Compound; Symmetry; Case; lab value; Method; Remark; Result
Cu2MgP2S6; R3; -; -; the study of doping limits (r2SCAN+rVV10, against HSE06's band edges); -; "p-type doping limit above the VBM 0.21 eV; CBM energy minus n-type Fermi-level pinning energy 2.11 eV; doping limit (lesser of n-type and p-type) 0.21 eV"
double perovskite Ba2NiWO6; -; -; -; hybrid DFT (HSE06); -; formation energy per atom -2.51 eV/atom
Li2ZnGeTe4; I-4; -; -; DFT (r2SCAN); -; volume 30.0 Å3/atom
Pd2AgBi; Fm-3m, No. 225; -; -; DFT (r2SCAN); -; B0 120 GPa
MgCd2Se2S; Cmc21, No. 36; -; -; HSEsol; -; theoretical energy band gap 2.36 eV
CaPd4P3; P4/mmm; (102) surface; -; DFT (r2SCAN); -; surface energy 0.80 J m-2
YAB (YAl3(BO3)4); R32, No. 155; (10-11) surface plane; -; G0W0@r2SCAN, with the vacuum from r2SCAN; from the mean of two faces 0.3 eV apart; "G0W0 electron affinity of the most stable surface 0.90 eV; ionisation potential of the most stable crystal face from one-shot GW 9.80 eV"
LiScO2; I41/amd, No. 141; -; -; hybrid DFT (HSE06); -; theoretical min. direct gap 5.79 eV
FeZrF6; R-3, No. 148; -; -; r2SCAN+rVV10; -; theoretical energy band gap 1.19 eV
corundum-type Ti2O3; R-3c; (11-23) surface; -; DFT (r2SCAN); -; surface energy 1.57 J m-2
Ca6Sn2O; Fm-3m; interstitial Ag; -; the study of a defect (r2SCAN, against HSE06's band edges); -; "defect formation energy at mid-gap under the most favorable growth conditions 2.11 eV; energy to form the interstitial from its elemental reservoir at a mid-gap Fermi level 1.39 eV"
Cu2CdGeTeS3 (010) surface; Cm, No. 8; -; -; DFT (r2SCAN); -; r2SCAN molecular adsorption energy of H2 -0.06 eV
natrotantite (Na2Ta4O11); -; -; band gap = 4.3 eV (powder); hybrid DFT (HSE06); -; theoretical energy band gap 5.05 eV
Mg2Al2S5; P-3m1, No. 164; -; -; GW (G0W0@r2SCAN); -; theoretical energy band gap 3.87 eV
Co2FeAl; Fm-3m; -; -; DFT (r2SCAN); -; average vacancy-set energy 1.89 eV
ErTa3C4; Cmmm, No. 65; -; -; DFT (r2SCAN); -; "elongation of the equilibrium morphology 1.06; Wulff shape flatness 1.01; relative area of the most exposed facet family in the Wulff construction 68 %; surface energy weighted by Wulff facet area fractions 1.53 J m-2; energy of formation for a particle 5 nanometres in size -0.528 eV/atom; sphericity (Wulff construction) 0.81"
CuGa3As2Te2 (114) surface; P-4m2, No. 115; -; -; DFT (r2SCAN); -; r2SCAN molecular adsorption energy of CH4 -0.09 eV
PtTe; P42/m; (120) surface; -; r2SCAN+rVV10; -; surface energy 0.97 J m-2
NbMoB (170) surface; Cmcm, No. 63; -; -; DFT (r2SCAN); -; surface energy 3.32 J m-2
Bi3AsTe6; Pm, No. 6; -; -; DFT (r2SCAN); -; volume 34.9 Å3/atom
Cu2HfGa; P63/mmc, No. 194; neutral Ga vacancy defect; -; r2SCAN+rVV10; -; net magnetic moment of the vacancy supercell relative to the pristine supercell 0.00 μ_B
CaCoGe2O6; C2/c, No. 15; -; -; hybrid DFT (HSE06); -; theoretical energy band gap 3.46 eV
FeCrTeO6; P42nm, No. 102; -; -; r2SCAN+U; -; formation energy per atom -1.71 eV/atom
MnSb2O6; P-31m; -; -; r2SCAN+U; -; surface oxygen vacancy formation energy 3.13 eV
Pb3TeSe2; P-3m1; (11-20) surface, against: GaAs; -; band alignment in G0W0 (on r2SCAN's bands); -; "G₀W₀ ionisation potential (IP) 5.35 eV; EA (G0W0) 4.39 eV; E_CBM − E_CBM(GaAs) at the G₀W₀ level -0.22 eV; one-shot GW hole barrier ΔEv from GaAs -0.39 eV; limiting energy barrier from GaAs calculated with one-shot GW -0.39 eV"
BiCoS; P213, No. 198; -; -; r2SCAN+rVV10; -; net magnetic moment μ 0.00 Bohr magnetons per atom
Er3SbTe2; Immm, No. 71; -; -; DFT (r2SCAN); -; "energy of hydrogen adsorption with the regularized-restored SCAN (r²SCAN) functional -0.032 eV; CO adsorption energy (r2SCAN) -0.93 eV; r²SCAN adsorption energy difference ΔE_H − ΔE_CO 0.89 eV"
MnCr2O8; P-3, No. 147; -; -; r2SCAN+rVV10; -; sliding barrier ΔE_slide 8.20 meV Å⁻²
TiPtZn2; Fm-3m, No. 225; spin-restricted; -; DFT (r2SCAN); -; B0 167 GPa
Mo3Ir5; Amm2, No. 38; -; -; DFT (r2SCAN); -; formation energy per atom -0.35 eV/atom
BiCu8Ga7O16 (001) surface; P1, No. 1; -; -; DFT (r2SCAN); -; surface energy 0.65 J m-2
CuCdAlTe3; Cm; -; -; an optimally tuned hybrid (PBE-based); -; "tuned short-range Fock exchange fraction α 33.4 %; spread of the WF selected for tuning 3.29 Å²"